Calculated properties

orthorhombic Bi₂O₅Si (space group #36) (-1.5% biaxial strain in the (100) plane) was studied in PBEsol, where its E_strained − E_unstrained equals 2.931 meV per atom and its ⟨σ∥⟩ (tension positive) equals -2.302 GPa.
Al2Ge2Se3S (space group Fmm2) was studied in HSE06, where its ΔHf equals -0.55 eV per atom.
PbB2SeS3 (space group C2) was studied in r2SCAN, where its average high-frequency dielectric constant equals 7.400 and its directionally averaged long-wavelength refractive index equals 2.720.
K₃LiO₂Rb₂Te (space group #25) was studied in PBEsol, where its bulk modulus K equals 22 GPa.
Mg₂NiPd (space group #123) was studied in HISS (remark: doubtful), where its average band velocity magnitude at EF equals 7.616 10⁵ m/s.
A-type O₃Y₂ (space group #164) was studied in GAM, where its lowest optical phonon frequency at Γ (imaginary shown as negative) equals 128.7 cm⁻¹.
Hf2MnN (space group Cmcm) was studied in r2SCAN, where its lowest optical phonon frequency at Γ (imaginary shown as negative) equals 85.18 cm⁻¹.
BiK₂LaS₄ (space group #10) was studied in r2SCAN (remark: doubtful), where its hole effective mass mh* harmonically averaged over directions equals 0.859 mₑ.
HfS3 (space group P21/m) (-3% uniaxial strain along [010]) was studied in PBEsol on HSE06 bands+SOC, where its μn (directional avg., T = 300 K) equals 87.46 cm² V⁻¹ s⁻¹, its μe along the stress axis at 300 K equals 148.4 cm² V⁻¹ s⁻¹, its μn (⊥ stress, avg., 300 K) equals 56.98 cm² V⁻¹ s⁻¹, its 300 K hole mobility μp, avg. over crystal directions equals 45.16 cm² V⁻¹ s⁻¹, its hole mobility along the stress direction at 300 K equals 97.75 cm² V⁻¹ s⁻¹ and its average hole mobility perpendicular to the stress at 300 K equals 18.86 cm² V⁻¹ s⁻¹.
AcInSe2 (space group R-3m) was studied in PBEsol (remark: without LO-TO splitting), where its maximum zone-center phonon frequency (no LO-TO splitting) equals 136 cm⁻¹.
Within HSE06, LiMgTe₂ (space group #38) is found to have a theoretical VBM–CBM gap of 0.00 eV.
Within PBEsol, O₆V₂Zn (space group #38) is found to have an electron band mass of 1.55 mₑ.
Within HSE06, In2Ga3NAs4 (space group R3m) (+1% biaxial strain in the (0001) plane) is found to have a theoretical VBM–CBM gap of 0.00 eV.
CuGa₃In₂O₆ (space group #12) (-3% biaxial strain in the (001) plane) was studied in N12, where its theoretical VBM–CBM gap equals 0.00 eV.
Within PET-OMAD-S+D3(BJ) (machine-learned potential), tetragonal scheelite BiO₄V (space group #88) (+3% biaxial strain in the (110) plane) is found to have a V/N of 12.7 Å³ per atom. In experiments on unstrained BiO4V (Pbcn), the volume is 13.46 Å³/atom (diffraction).
Within r2SCAN, RuSi₂Ti (space group #31) is found to have a theoretical VBM–CBM gap of 0.00 eV.
Rb2VF4 (space group I4/mmm) (+0.5% biaxial strain in the (001) plane) was studied in EV93, where its largest atomic spin magnetic moment equals 2.694 μB.
Within HSEsol, ordered Sn₀.₄Ge₀.₆S₀.₄Se₀.₆ (space group #160) is found to have a V/N of 22.9 Å³ per atom.
Within HSE12, Mg₂S₂SeZn (space group #36) is found to have a hole effective mass mh* harmonically averaged over directions of 0.632 mₑ, a polycrystalline shear modulus in the Voigt-Reuss-Hill approximation of 22.99 GPa, a polycrystalline Young's modulus (Hill) of 61.31 GPa, a polycrystalline Poisson's ratio ν (Hill average) of 0.333, a polycrystalline P-wave velocity of 5.430 km/s and an aggregate shear-wave velocity VS of 2.715 km/s.
MgHg3S2Se2 (space group Fmm2) was studied in PET-OMat-S (machine-learned potential), where its polycrystalline shear modulus in the Voigt-Reuss-Hill approximation equals 15.89 GPa, its polycrystalline Young's modulus (Hill) equals 42.77 GPa, its polycrystalline Poisson's ratio ν (Hill average) equals 0.346, its polycrystalline P-wave velocity equals 3.262 km/s, its aggregate shear-wave velocity VS equals 1.584 km/s and its ΘD (elastic) equals 174.9 K.
Within HSE06, IrW (space group #129) is found to have a N(E) within ~0.2 eV of EF of 0.537 states/eV per atom.
Cu3Au-type GeMn₃ (-1.2% uniaxial strain along [001]) was studied in PBEsol, where its magnetic moment per atom equals 1.25 Bohr magnetons per atom. In the lab, unstrained GeMn3 (D0_22, I4/mmm) shows a saturation moment per atom of 0.23 μB (298 K, composition Mn3.4Ge).
CdO₆TeTi (space group #149) was studied in HSE06, where its theoretical VBM–CBM gap equals 3.88 eV.
CsTaO3 (space group Pm-3m) was studied in PBEsol0, where its theoretical VBM–CBM gap equals 3.69 eV.
Within PBEsol, AlCuNiTi (space group #186) is found to have a ΔHf of -0.44 eV per atom.
Within rVV10, Hf₂S₄Se₂Zr (space group #156) is found to have a V/N of 23.8 Å³ per atom.
Within PBEsol, AgHfMoTi (space group #99) is found to have a theoretical VBM–CBM gap of 0.00 eV.
Within PBEsol, ordered In₀.₅Al₀.₂₅Ga₀.₂₅S (space group #121) (on the lattice of In2AlGaSe4) is found to have a lowest optical phonon frequency at Γ (imaginary shown as negative) of 13.66 cm⁻¹.
CdI2-type HfSe₂ (at 1.5 GPa) was studied in r2SCAN+D3(BJ), where its V/N equals 24.0 Å³ per atom.
C₂Si₃ (space group #8) (-1.6% biaxial strain in the (001) plane) was studied in HSE06, where its theoretical VBM–CBM gap equals 0.00 eV.
Within evGW0@r2SCAN, AgORb₅STe (space group #99) is found to have a theoretical min. direct gap of 3.252 eV.
AgCuScZn (space group #216) was studied in HSEsol, where its bulk modulus K equals 103 GPa.